Computed values

CoAlSn (Pnma, orthorhombic), at the lattice parameters of CoAlGe; vdW-DF-C09; DOS within ~0.4 eV of EF 0.498 states/eV per atom
potassium cobalt fluoride (KCoF₃) (P4/mmm, tetragonal), +1.5% strain along the [001] axis, no transverse cell relaxation; PBEsol; DOS within ~0.4 eV of EF 0.684 states/eV per atom; largest on-site spin moment 2.638 μ_B; E_strain 0.854 meV/atom; uniaxial normal stress (compression negative) 1.977 GPa; vs experiment: unstrained KCoF3 (P4/mmm): ordered moment 3.33 μB (powder, for Co, neutron diffraction)
NbSn₃S₂Se₆ (P2/m, monoclinic); LDA; DOS within ~0.4 eV of EF 0.286 states/eV per atom
InSnCu₂ (P6̄m2, hexagonal); LDA; DOS within ~0.4 eV of EF 0.326 states/eV per atom
ZrTaReMoS₈ (Pmm2, orthorhombic); r2SCAN+D3(BJ) (remark: doubtful); DOS within ~0.4 eV of EF 0.342 states/eV per atom
Ti6C3N2 (C2/m), -1% biaxial strain in the (010) plane; vdW-DF; DOS within ~0.4 eV of EF 0.364 states/eV per atom
MoWO5 (C2/c); vdW-DF-cx; DOS within ~0.4 eV of EF 0.460 states/eV per atom
Mn₅Al₆ (Immm, orthorhombic); HSE06; DOS within ~0.4 eV of EF 0.283 states/eV per atom; spin polarization near EF -35.91 %; largest on-site spin moment 3.942 μ_B